rVV10 run on C₁₀H₁₂Br₂CuN₄O₂ (P1̄, no. 2) finished: maximum spin magnetic moment on a single atom = 0.484 μ_B
WC run on LuNiGa₅ (P4/mmm, no. 123), +4.5% equibiaxial strain in (001) finished: calculated bandgap = 0.00 eV
r²SCAN+D3(BJ) run on Ti₂HfS₄Se₂ (Cm, no. 8) finished: mean bond length between the Hf site and its 6 nearest neighbours = 2.536 Å
r2SCAN meta-GGA run on Co₃B₂ (P4/mbm, no. 127), at 6 GPa finished: net magnetic moment μ = 0.52 μ_B/atom
PBEsol+U run on TiZrBi (P4/nmm, no. 129) finished: mean atomic volume = 21.9 Å3/atom
HSE12s run on MnAl₄ (I4/m, no. 87) finished: calculated bandgap = 0.00 eV
TASK run on BaBiBS4 (C2/m) finished: calculated bandgap = 2.98 eV; vs experiment: band gap = 2.34 eV (experimental value quoted from Geng et al.)
r2SCAN meta-GGA run on FeCoIn (P3m1, no. 156) finished: net magnetic moment μ = 1.28 μ_B/atom
HSE06+D3 run on BiSb3S2Se2Te2 (Pm) finished: calculated bandgap = 0.52 eV
PBEsol0 run on LiYTi₂O₆ (R3, no. 146), ε_[112̄0] = +1%, uniaxial finished: calculated minimum direct energy gap = 5.535 eV
r2SCAN meta-GGA run on Mg3Sc2Co2 (C2/m), -2.4% uniaxial strain along [001] finished: mean atomic volume = 18.2 Å3/atom
SCAN+rVV10 run on YAgSe₂ (C2/m, no. 12), +3% equibiaxial strain in (100) finished: electron band mass = 0.24 m₀
r2SCAN meta-GGA run on Cd₂Hg₃ZnS₆ (Cm, no. 8) finished: minimum distance from Cd to its nearest neighbors = 2.544 Å, maximum first-shell bond length around cadmium = 2.572 Å
HSE06 hybrid DFT run on MgAl2Te4 (Ama2), on the lattice of MgGa2Te4 finished: calculated minimum direct energy gap = 1.756 eV
DFT (PBEsol) run on zinc tungstate (ZnWO₄) (P2/c, no. 13), at 10 GPa finished: mean atomic volume = 10.4 Å3/atom; vs experiment: ZnWO4 (P2/c) at ambient pressure: volume = 11.03 Å³/atom (diffraction)
DD-RSH-CAM run on K4Cu2AsSb (Amm2), -1% uniaxial strain along [100] finished: calculated bandgap = 1.96 eV